Cu2O3 (space group Fdd2) was studied in PBE0 (remark: doubtful), where its theoretical smallest valence-to-conduction band gap at the same k-point equals 2.188 eV.
Within r²SCAN, SiSn (space group Imm2) (remark: doubtful: the gap is so narrow that the bands may be crossed or inverted) is found to have a theoretical smallest valence-to-conduction band gap at the same k-point of 0.371 eV.
Ca$_{2}$SCl$_{2}$ (space group R$\bar{3}$m) was studied in r2SCAN+D3(BJ), where its theoretical smallest valence-to-conduction band gap at the same k-point equals 4.676 eV.
NaCl-type TlI (lattice fixed to that of TlAt) was studied in HSE06, where its theoretical smallest valence-to-conduction band gap at the same k-point equals 2.953 eV. Measurements on unstrained TlI (Cmcm) find a band gap of 2.87 eV (single crystal, 2 K, polarised reflectance).
K$_{2}$Mg$_{2}$Si$_{2}$O$_{7}$ (space group P$\bar{3}$1m) (at p = 4.5 GPa) was studied in HSE06, where its theoretical smallest valence-to-conduction band gap at the same k-point equals 7.356 eV.
Within SCAN, RbNbSe$_{3}$ (space group Cmc2$_{1}$) ((001)-plane biaxial strain: -1%) (remark: doubtful: the gap is so narrow that the bands may be crossed or inverted) is found to have a theoretical smallest valence-to-conduction band gap at the same k-point of 0.073 eV.
Within LDA, SrGeTa$_{2}$O$_{8}$ (space group C2/m) (lattice fixed to that of SrGeV$_{2}$O$_{8}$) is found to have a theoretical smallest valence-to-conduction band gap at the same k-point of 3.995 eV.
CsRb$_{4}$Cl$_{5}$ (space group Immm) was studied in r2SCAN+D4, where its theoretical smallest valence-to-conduction band gap at the same k-point equals 5.514 eV.
CaTl$_{2}$I$_{4}$ (space group C2/m) (uniaxial strain ∥ [010]: -3.6%, transverse dimensions constant) was studied in GW (G₀W₀@r2SCAN), where its theoretical smallest valence-to-conduction band gap at the same k-point equals 4.202 eV.
Within HSE06, In3Al2P5 (space group Imm2) is found to have a theoretical smallest valence-to-conduction band gap at the same k-point of 2.297 eV. In the lab, In3Al2P5 (alloy, P63mc) shows a band gap of 2.23 eV (nanostructure, 300 K, photoluminescence).
Within HSE06, RbKH2Cl4 (space group I422) is found to have a theoretical smallest valence-to-conduction band gap at the same k-point of 6.780 eV.
Within HSE06, In2Ga2PAs3 (space group P3m1) is found to have a theoretical smallest valence-to-conduction band gap at the same k-point of 0.485 eV.